First-principles data

MACE-MPA-0 (machine-learned potential) predicts that Au2Cu3NiGa2 [Amm2] has a volume of 14 Å³/atom.
EAM (force field) gives PtPd3Fe4 [I4/mmm] an elastic constant C44 of 88.98 GPa, a Poisson's ratio (Hill average) of 0.357, a longitudinal speed of sound in a polycrystal of 4.677 km/s, a transverse speed of sound in a polycrystal of 2.203 km/s and an elastic Debye temperature of 312.6 K.
AM05 gives VRuCoPt [Pmmm] a calculated band gap of 0.0 eV.
B3LYP gives Ca2GeS4 [P21/m] a calculated smallest direct gap of 3.697 eV.
DFT-LDA gives KInI3 [R3] (remark: doubtful: the gap is so narrow that the bands may be inverted) a mean electron effective mass of 0.29 m_e.
In experiments on NaZnF3 (Pnma), the volume is 11.72 Å³/atom (293 K, diffraction). vdW-DF3-opt2 predicts that sodium trifluorozincate [R3c] has a volume of 12 Å³/atom.
DFT-LDA predicts that Ca2GeS3 [C2/c] has a volume of 21 Å³/atom.
r2SCAN+SOC predicts that PbSnS2 [Amm2] (remark: doubtful) has a hole mass (harmonic mean over directions) of 0.212 m_e.
SOGGA11-X predicts that NiGeO2 [P1] (remark: doubtful) has a calculated band gap of 3.9 eV.
HSE predicts that Hf3WCo2Ge3 [Amm2] has a calculated band gap of 0.0 eV.
mBJ gives Cd2GeSiN4 [I-42m] a mean electron effective mass of 0.24 m_e.
SCAN gives MgPt4PdSb [P4/mmm] ((001) biaxial strain, ε = -0.75%) a density of states within about 0.2 eV of the Fermi level of 0.364 states/eV per atom.
SevenNet-l3i5 (machine-learned potential) gives Sc5P4Se [Immm] a shear modulus (Hill average) of 40.13 GPa, a Young's modulus (Hill average) of 105.9 GPa, a Poisson's ratio (Hill average) of 0.320, a longitudinal speed of sound in a polycrystal of 6.398 km/s, a transverse speed of sound in a polycrystal of 3.291 km/s and an elastic Debye temperature of 410.0 K.
MACE-MPA-0 (machine-learned potential) predicts that Ta4RhNi [I422] (remark: without LO-TO splitting) has a highest zone-center phonon frequency of 244 cm-1.
GGA-PBEsol gives MnFe4Co4Ni [P4mm] (+1.5% uniaxial strain along [110]) a lattice constant a of 2.460 Å, a lattice constant c of 17.47 Å, a density of 9.002 g/cm³, a mean distance to the nearest neighbour of 2.436 Å, a shortest distance from Ni to its first shell of neighbours of 2.453 Å and a longest distance from Ni to its first shell of neighbours of 2.509 Å.
HSE gives Sc4SnSe3 [Cmmm] a bulk modulus of 80 GPa.